Formula & Space group & Case & Functional & Remark & Result & measured \\
\hline
ZrVN$_2$ & No. 187 & at 7.5 GPa & PBEsol & - & a-axis length 2.926 Å; c-axis lattice parameter 5.284 Å; crystal density 7.214 g/cm3; ⟨d$_{NN}$⟩ 2.110 Å; ⟨d$_{NN}$⟩ (V site, 6-fold coordination) 2.073 Å & - \\
BaSrHfZrO6 & F-43m & on the lattice of BaSrHfTiO6 & PBE & - & effective mass of electrons 0.47 m_e & - \\
NbVO$_5$ & No. 8 & - & B3LYP & - & computed min. direct gap 3.635 eV & - \\
Al5AsSb4 & Imm2 & - & PBEsol & - & hole eff. mass (directional harmonic avg.) 0.300 m_e & - \\
TiO2 & P3121 & - & Buckingham (force field) & - & volume 21.4 Å^3/atom & TiO2 (P42/mnm): volume 10.41 Å³/atom (diffraction) \\
Tm4CoGa6Al6 & Im-3m & - & PBE & - & volume 18.2 Å^3/atom & - \\
SnGe & P3m1 & - & PBEsol & - & volume 22.7 Å^3/atom & - \\
Al$_6$P$_2$As$_3$Sb & No. 156 & - & PET-OMat-S (machine-learned potential) & - & lowest q = 0 optical phonon frequency ν$_{opt}$ (minus sign if imaginary) 41.71 cm-1 & - \\
GeSn$_4$S$_2$Te$_3$ & No. 107 & at 1 GPa & HSE06 & - & computed E$_{gap}$ 0.15 eV & - \\
Fe$_2$SbCl & - & two-dimensional structure, on the lattice of Fe2AsCl & PBE & - & magnetization M 1.26 μB per atom & - \\
TaWSi$_4$ & No. 12 & +3% uniaxial strain along [100], other dimensions held & PBE & - & ⟨d$_{NN}$⟩ 2.656 Å; shortest Si nearest-neighbour distance 2.644 Å; maximum distance from Si to its first-shell neighbors 2.752 Å & - \\
BaSrNBr & No. 160 & - & PBE & - & lowest q = 0 optical phonon frequency ν$_{opt}$ (minus sign if imaginary) 64.98 cm-1 & - \\
Na3Fe3TeO8 & C2/m & - & PBE+U & - & maximum atom-resolved spin moment 4.300 μB & - \\
SbSCl (antimony sulfochloride) & No. 62 & - & LDA & - & computed min. direct gap 1.440 eV & - \\
Sc$_2$GeSiO$_7$ & No. 8 & - & PBE & - & volume 12.3 Å^3/atom & - \\
Mg3MnO4 & Pm-3m & +2% biaxial strain in the (001) plane, other dimensions held & PBEsol & - & magnetization M 0.00 μB per atom & - \\
In$_2$TeS & No. 43 & - & PBEsol & - & hole eff. mass (directional harmonic avg.) 0.517 m_e & - \\
PdIn & Pm-3m & -1% uniaxial strain along [110] & PBEsol & - & electronic DOS in a window of about ±0.2 eV centered on the Fermi energy 0.345 states/eV per atom; average electron speed at the Fermi level 10.49 10⁵ m/s; strain energy 0.706 meV atom⁻¹; tension-positive uniaxial stress -1.136 GPa & - \\
CdZnS$_2$ & No. 156 & - & HSE06@PBE & - & computed E$_{gap}$ 2.43 eV & - \\
tetradymite-type Sb$_2$SeTe$_2$ & - & -0.8% biaxial strain in the (0001) plane & PET-OMAD-S+D3(BJ) (machine-learned potential) & - & volume 27.9 Å^3/atom & unstrained Sb2SeTe2 (R-3m): volume 30.32 Å³/atom (302 K, diffraction) \\
alpha-elemental tin & - & - & GFN1-xTB (tight binding) & - & bulk modulus K 59 GPa & bulk modulus 42.5 GPa (semiconducting form) \\
Sn$_2$Ge$_3$Si$_3$ & No. 6 & -1.2% biaxial strain in the (001) plane & r2SCAN & - & strain energy 3.676 meV atom⁻¹; mean in-plane stress (negative in compression) -1.965 GPa & - \\
Cd$_2$SSe & No. 156 & - & CHGNet 0.3.0+D3(BJ) (machine-learned potential) & without LO-TO splitting & highest phonon wavenumber at q = 0 (without LO–TO splitting) 258 cm-1 & - \\
NiCuAl & No. 156 & +1.2% biaxial strain in the (10-10) plane & PBE & doubtful: it includes the strain energy of another functional's geometry & strain energy -3.300 meV atom⁻¹ & - \\